Calculations on the (100) surface of Li2HfO3 (C2/m) (4.7 Å film) with DFT-LDA yield a calculated band gap of 4.17 eV. With MACE-MPA-0+D3(BJ) (machine-learned potential), we obtain for NbYO4 (P21, No. 4) a mean atomic volume of 12.2 Å^3/atom. As measured, NbYO4 (C2/c) has a volume of 12.22 Å³/atom (diffraction). Calculations on a freestanding sheet of ZrHfS3Te (Cm, No. 8) (2 monolayers) with PBE+D3(BJ) yield an energy of cleavage of 0.41 J/m^2. Calculations on the (100) surface plane of Si2C (Imm2, No. 44) (film thickness 9.7 Å) with DFT (PBE) yield a surface energy of 1.47 J/m^2. With DFT (PBEsol), we obtain for the (10-10) surface plane of PbPt (P63/mmc, No. 194) (film thickness 3.7 Å) an E_vac − E_F of 4.19 eV. Calculations on the (110) surface plane of NbHfC2 (P4/mmm, No. 123) (film thickness 4.5 Å) with DFT (PBEsol) yield an E_vac − E_F of 3.29 eV. Calculations on oxygen-site nitrogen in ordered Sr0.5Ca0.5O (R-3m, No. 166) (1 in every 14 substituted) with DFT-LDA yield a total magnetization of the cell of 0.998 μB and a maximum site-projected spin moment of 0.500 μB. With DFT (PBE), we obtain for Pt12Pd2Au (C2/m) (remark: doubtful) a DOS near E_F (about ±0.4 eV) of 1.471 states/eV per atom. Calculations on the (001) surface of MgCuAl2 (Cmcm) (10.6 Å film) with PET-MAD-S 1.6 (machine-learned potential) yield a surface energy of 1.56 J/m^2. With r2SCAN meta-GGA, we obtain for the (001) surface plane of Al2Ni (Immm, No. 71) (film thickness 8.0 Å) an E_vac − E_F of 4.16 eV. Calculations on the (010) surface of CoNiAl5 (Cm) (7.0 Å film) with DFT (PBE) (remark: doubtful: it includes the strain energy of another functional's geometry) yield a surface energy of 1.25 J/m^2. With AM05, we obtain for a neutral titanium vacancy (next to 6 Ge and 4 Si) in TiGeSi (F222, No. 22) (36-atom supercell, elemental reference states) (remark: doubtful: it includes the strain energy of another functional's geometry) a formation energy E_f of 3.86 eV. With DFT-LDA, we obtain for TiHfSe2Te2 (P2/m, No. 10) a mean atomic volume of 24.3 Å^3/atom. Calculations on ordered ZnS0.5Se0.5 (R3m, No. 160) with RPBE yield a calculated largest E_g near the Fermi energy of 1.691 eV and a calculated E_LUMO − E_HOMO of 1.691 eV. Calculations on oxygen-site chlorine (site 3 of 4) in ordered Zr0.25Hf0.75O2 (P2/m, No. 10) (1 in every 16 substituted) with r2SCAN meta-GGA yield a unit-cell parameter a of 4.998 Å, a unit-cell edge length b of 3.201 Å, a unit cell dimension c of 9.961 Å, an average nearest-neighbor distance at the 3-coordinate dopant site of 2.514 Å and a change in average atomic volume of 4.849 %. Calculations on normal spinel SnMg2O4 (Fd-3m, No. 227) with rigid-ion Morse (force field) yield an arithmetic mean of the Voigt and Reuss shear moduli of 49.04 GPa, an aggregate Young's modulus Y (VRH) of 132.5 GPa, a single-crystal elastic constant C11 of 173.5 GPa, a single-crystal elastic constant C12 of 135.9 GPa, a single-crystal elastic constant C44 of 91.14 GPa and a Hill-averaged Poisson ratio of 0.351.